DFT results

At the LAK level, antifluorite Na₂O (-2% strain applied along the [001] axis) shows a mean atomic volume of 14 Å³ per atom. When unstrained Na2O (Fm-3m) is measured, the volume is 14.25 Å³/atom (diffraction).

According to LDA, Nb1 Re2 in I4/mmm, #139 has a mean atomic volume of 15 Å³ per atom.

According to LDA, orthorhombic FeS₂ has a mean atomic volume of 13 Å³ per atom. Experimentally, it has a volume of 13.61 Å³/atom (diffraction).

At the PBEsol level, C3 Ta2 Zr1 in Immm, #71 shows a mean atomic volume of 11 Å³ per atom.

At the r2SCAN level, wurtzite CdTe (under an applied pressure of 3 GPa) shows a mean atomic volume of 33 Å³ per atom. Measurements on CdTe (F-43m) at ambient pressure find a volume of 34.01 Å³/atom (diffraction).

At the PET-OMat-S+D3(BJ) (machine-learned potential) level, half-Heusler ScNiSb shows a mean atomic volume of 18 Å³ per atom.

According to PBE, As1 In2 P1 in R3̄m, #166 has a mean atomic volume of 23 Å³ per atom.

At the LDA level, Ag1 Ir1 in P4/mmm, #123 (remark: doubtful) shows a mean atomic volume of 15 Å³ per atom.

According to PBEsol, dolomite CaMgC₂O₆ in R3̄, #148 has a mean atomic volume of 11 Å³ per atom. As measured, it has a volume of 10.67 Å³/atom (297 K, diffraction).

At the LDA level, Ag2 Ga1 Sc1 in Fm3̄m, #225 shows a mean atomic volume of 17 Å³ per atom.

According to PET-OMAD-S (machine-learned potential), B1 ZrC (under an applied pressure of 12 GPa) has a mean atomic volume of 12 Å³ per atom. As measured, ZrC (Fm-3m) at ambient pressure has a volume of 12.98 Å³/atom (298 K, diffraction).

At the RPBE level, As2 Cd1 in I4₁22, #98 (-1.6% biaxial strain parallel to (001)) shows a mean atomic volume of 27 Å³ per atom.

According to PBEsol, rutile GeO₂ in P4₂/mnm, #136 (+0.5% biaxial strain parallel to (001)) has a mean atomic volume of 10 Å³ per atom. In the lab, unstrained GeO2 (P42/mnm) shows a volume of 9.26 Å³/atom (diffraction).

According to PBEsol, MgZn2SeTe2 in I-4m2 has a mean atomic volume of 28 Å³ per atom.

At the rigid-ion Morse (force field) level, MgZnO2 in P4/mmm shows a mean atomic volume of 9 Å³ per atom.

According to PBEsol, fcc La has a mean atomic volume of 34 Å³ per atom. Measurements on it find a volume of 37.03 Å³/atom (diffraction).

According to PBEsol, C1 Hf1 Mo1 P1 in P3m1, #156 has a mean atomic volume of 13 Å³ per atom.

At the LDA level, A15 Nb₃Sb shows a mean atomic volume of 18 Å³ per atom. As measured, it has a volume of 18.24 Å³/atom (diffraction).

According to PBE, theta-TaN in P6̄m2, #187 (+1.5% strain applied along the [0001] axis) has a mean atomic volume of 11 Å³ per atom. Measurements on unstrained TaN (P-6m2) find a volume of 10.78 Å³/atom (diffraction).

According to GFN1-xTB (tight binding), Nb (-0.75% biaxial strain parallel to (001)) has a mean atomic volume of 19 Å³ per atom. As measured, unstrained Nb (Im-3m) has a volume of 18.07 Å³/atom (diffraction).

At the revPBE level, zinc-blende BP in F-43m (-2% uniaxial strain along [111]) shows a mean atomic volume of 12 Å³ per atom. When unstrained BP (F-43m) is measured, the volume is 11.68 Å³/atom (diffraction).

According to r²SCAN+D3(BJ), wurtzite ZnTe in P63mc has a mean atomic volume of 28 Å³ per atom. Experiment gives ZnTe (P63mc) a volume of 27.59 Å³/atom (diffraction).

According to PET-OMat-S (machine-learned potential), 3R-CaSi2 in R-3m (-1.2% uniaxial strain along [1-100]) has a mean atomic volume of 22 Å³ per atom. In experiments on unstrained CaSi2 (P-3m1), the volume is 22.25 Å³/atom (diffraction).

At the PBEsol level, h-TiAl₂ shows a mean atomic volume of 16 Å³ per atom. Experimentally, it has a volume of 16.09 Å³/atom (diffraction).

At the PBEsol level, Ru2 Ta1 Ti1 in P4/mmm, #123 shows a mean atomic volume of 15 Å³ per atom.

According to r2SCAN, Au1 Hf2 in I4/mmm, #139 has a mean atomic volume of 20 Å³ per atom. Experiment gives Au1 Hf2 (I4/mmm) a volume of 20.19 Å³/atom (diffraction).

According to LDA, half-Heusler TiIrSb in F-43m has a mean atomic volume of 18 Å³ per atom.

According to PBEsol, V1 Zn3 in Pm3̄m, #221 (under an applied pressure of 2 GPa) has a mean atomic volume of 13 Å³ per atom. Measurements on V1 Zn3 (Pm-3m) at ambient pressure find a volume of 14.24 Å³/atom (diffraction).

According to r2SCAN, ZrVC2 in P4/mmm has a mean atomic volume of 11 Å³ per atom.

According to LDA, Al1 B1 P2 in P3m1, #156 (-3% strain applied along the [11̄00] axis) has a mean atomic volume of 15 Å³ per atom.

At the r2SCAN level, N2 Na1 Ta1 in R3̄m, #166 shows a mean atomic volume of 12 Å³ per atom.

According to AM05, CrB-type NiB has a mean atomic volume of 8 Å³ per atom. When it is measured, the volume is 8.02 Å³/atom (diffraction).